Calculated properties

HSE12s gives Pt2Mo-type Ni2V [Immm] (biaxially strained by +1.6% in the (010) plane, cell otherwise fixed) a calculated VBM–CBM gap of 0.00 eV. MN15-L gives O2TeY2 [I4/mmm] (under biaxial strain of -1.6% in the (110) plane) a calculated VBM–CBM gap of 1.27 eV. PBEsol gives Nb2IrRh intermetallic [P4/mmm] a calculated VBM–CBM gap of 0.00 eV. HSE06 gives FeTiF6 [P-1] (remark: not the ground state; doubtful) a calculated VBM–CBM gap of 1.54 eV. HSE06 gives LiO8 [C2] (-0.8% biaxial strain in the (001) plane) a calculated VBM–CBM gap of 0.00 eV. LDA gives the hafnium telluride HfTe [I41md] (applied [110]–[001] shear of +2.25%) a calculated VBM–CBM gap of 0.00 eV. HSE06 predicts that the potassium zirconium hydride K2ZrH6 [P-62m] has a calculated VBM–CBM gap of 4.66 eV. TASK predicts that AsLa2O2SbZn2 [P4mm] has a calculated VBM–CBM gap of 0.90 eV. RS-DDH gives vacancy-ordered double perovskite Cl6Rb2Sn (ε_[001] = -1%, uniaxial) a calculated VBM–CBM gap of 5.46 eV. Measurements on unstrained Cl6Rb2Sn (Fm-3m) find an optical gap of 4.42 eV (powder, diffuse reflectance). MN12-SX gives TiIrCoAl [F-43m] (on the lattice of HfIrCoAl) a calculated VBM–CBM gap of 0.00 eV. WC predicts that the lithium silver gallium sulfide LiAgGa2S4 [I-42m] (under biaxial strain of +2.4% in the (001) plane) has a calculated VBM–CBM gap of 1.18 eV. LDA gives AlB2-type CrB2 [P6/mmm] (+1.5% shear strain between [1-100] and [11-20]) a calculated VBM–CBM gap of 0.00 eV. In experiments on unstrained CrB2 (P6/mmm), the band gap is 0 eV (a metal, no gap).